| Compound | Symmetry | Case | Method | Remark | Result | observed |
|---|---|---|---|---|---|---|
| AuCu2PSe4 | I-42m | - | HSEsol | - | atomic volume 21 A^3/atom | - |
| InAl3As2Sb2 | R3m | +3% biaxial strain in the (0001) plane, other dimensions held | DD-r²SCANH | - | calculated band-gap energy 1.0 eV | - |
| orthorhombic Mo2RhPt | Pmmm, No. 47 | - | PBEsol | without LO-TO splitting | highest Γ-point phonon frequency 226 cm⁻¹ | - |
| Ag2TlBiCl6 | R3 | - | PBEsol | - | lowest optical phonon frequency at Γ (imaginary shown as negative) 34.55 cm⁻¹; one-third of the trace of the high-frequency dielectric tensor 4.572; n∞ (orientational average) 2.138; birefringence (ne − no) -0.036 | - |
| tetragonal Fr2MoOBr5 | I4mm, No. 107 | - | PBEsol | - | E_form -1.5 eV atom⁻¹ | - |
| tetragonal La3O4I | P4/mmm, No. 123 | - | r²SCAN+D3(BJ)-ATM | without LO-TO splitting | highest Γ-point phonon frequency 516 cm⁻¹ | - |
| HP1-SiS2 | - | - | LDA | without LO-TO splitting | highest Γ-point phonon frequency 592 cm⁻¹ | SiS2 (bulk chain structure of edge-sharing tetrahedra, Ibam): highest zone-centre phonon 630 cm⁻¹ (Raman) |
| orthorhombic ordered BeZnS1.5Te0.5 | Amm2, No. 38 | under an applied pressure of 4 GPa | r2SCAN | - | atomic volume 18 A^3/atom | - |
| cubic NaYOsH6 | F-43m, No. 216 | under an applied pressure of 8 GPa | r2SCAN | - | a 6.819 Å; crystal density 6.456 g/cm³; mean nearest-neighbour distance 1.857 Å; shortest bond length from Os to its first coordination sphere 1.699 Å; distance from osmium to the furthest atom in its first coordination sphere 1.699 Å; relative change in volume ΔV/V0 -8.697 % | - |
| tetragonal Rb4TlF5 | I4, No. 79 | - | PBEsol | - | directionally averaged hole effective mass (harmonic mean) 1.561 m_0; G_Hill 13.54 GPa; Young's modulus E in the Hill approximation 35.10 GPa; C11 54.61 GPa; C12 18.69 GPa | - |
| GeSi7 | Cm | -2.4% biaxial strain in the (001) plane | PBEsol | - | lowest optical phonon frequency at Γ (imaginary shown as negative) 78.23 cm⁻¹ | - |
| cubic NbCd3 | Pm-3m, No. 221 | - | N12 | - | lowest optical phonon frequency at Γ (imaginary shown as negative) 102.5 cm⁻¹ | - |
| monoclinic ZrWS4 | P2/m, No. 10 | - | r²SCAN+D3(BJ) | - | mean W-site bond distance (CN = 6) 2.438 Å | - |
| Ga2SiSe | I-42d | +1% biaxial strain in the (100) plane, other dimensions held | PBEsol+D3 | - | strain energy Es 1.822 meV per atom; mean in-plane normal stress in the tension-positive convention 1.359 GPa | - |
| InAl4As4Bi | R3m | - | LDA | - | E_form -0.3 eV atom⁻¹ | - |
| triclinic H2InBr5 | P1, No. 1 | - | PET-OMat-S+D3(BJ) (machine-learned potential) | - | G_Hill 4.39 GPa; Young's modulus E in the Hill approximation 10.82 GPa; Poisson's ratio from the Hill-averaged bulk and shear moduli 0.232 | - |
| tetragonal Zr5Cd | P4/mmm, No. 123 | - | WC | - | mean density of states in a window of roughly ±0.2 eV centred on EF 1.177 states/eV per atom | - |
| monoclinic BiSb3STe5 | Pm, No. 6 | ε_[001] = +1.2%, uniaxial | rVV10 | - | strain energy Es 0.416 meV per atom; tension-positive uniaxial stress 0.329 GPa | - |
| rhombohedral OsRu3Se8 | R-3, No. 148 | - | r2SCAN | - | G_Hill 106.6 GPa; Young's modulus E in the Hill approximation 260.2 GPa; ω_max(Γ) of the simulation cell 273.8 cm⁻¹; enthalpy of mixing ΔH_mix from the Pa-3 end members RuSe2 and OsSe2 -0.967 meV per atom; Poisson's ratio from the Hill-averaged bulk and shear moduli 0.220; aggregate compressional wave velocity VP 5.822 km s⁻¹ | - |
| orthorhombic Ga2STe2 | Imm2, No. 44 | under an applied pressure of 4 GPa | HLE17 | - | calculated band-gap energy 1.7 eV | - |
| triclinic NaSeO4 | P-1, No. 2 | - | HISS | - | electron effective mass 0.81 m_0 | - |
| cubic HfRuFeAl | F-43m, No. 216 | - | LDA | - | calculated band-gap energy 0.0 eV | - |
| GaAl4P2As3 | I-4m2 | +1.5% uniaxial strain along [110] | r2SCAN | - | low-frequency dielectric constant 10 | - |
| tetragonal YNi2Si2 | I4/mmm, No. 139 | ε_biax = +2% in the (110) plane | rev-vdW-DF2 | - | mean density of states in a window of roughly ±0.2 eV centred on EF 0.662 states/eV per atom; strain energy Es 8.274 meV per atom; mean in-plane normal stress in the tension-positive convention 4.320 GPa | - |
| orthorhombic ordered PbS0.5Te0.5 | Pmn2_1, No. 31 | - | LDA | without LO-TO splitting | highest Γ-point phonon frequency 193 cm⁻¹ | - |
| LiAgB2S4 | I-4 | - | HSE06 | - | electron effective mass 0.43 m_0 | - |
| tetragonal Nb2Ru | I4/mcm, No. 140 | - | MACE-MPA-0 (machine-learned potential) | - | C44 56.43 GPa; Poisson's ratio from the Hill-averaged bulk and shear moduli 0.383; aggregate compressional wave velocity VP 5.513 km s⁻¹; transverse wave speed cT in a polycrystalline solid 2.403 km s⁻¹; Debye temperature from elastic wave velocities 313.1 K | - |
| tetragonal Zr2PdAu3 | P4mm, No. 99 | - | OFR2 | - | atomic volume 18 A^3/atom | - |
| monoclinic ordered CuIn0.5Al0.5O2 | P2/m, No. 10 | - | PBEsol | - | transverse wave speed cT in a polycrystalline solid 3.061 km s⁻¹; Debye temperature from elastic wave velocities 450.5 K | - |
| monoclinic CGeSi | C2/m, No. 12 | - | r2SCAN | - | crystal density 4.356 g/cm³; mean nearest-neighbour distance 1.846 Å; a 11.34 Å; lattice parameter b 3.408 Å; c-axis length 4.930 Å; β (conventional cell) 115.5 degrees | - |
| rhombohedral CaNiSi2 | R3m, No. 160 | - | PBEsol | - | mean ρ0 × λ over crystal directions 19.00 10⁻¹⁶ Ω m²; in-plane ρλ product 15.58 10⁻¹⁶ Ω m²; ρ0λ along c 33.94 10⁻¹⁶ Ω m²; Poisson's ratio from the Hill-averaged bulk and shear moduli 0.273; aggregate compressional wave velocity VP 6.443 km s⁻¹; transverse wave speed cT in a polycrystalline solid 3.603 km s⁻¹ | - |
| tetragonal Zr4CN | I-4m2, No. 119 | - | OFR2 | - | mean density of states in a window of roughly ±0.2 eV centred on EF 0.494 states/eV per atom | - |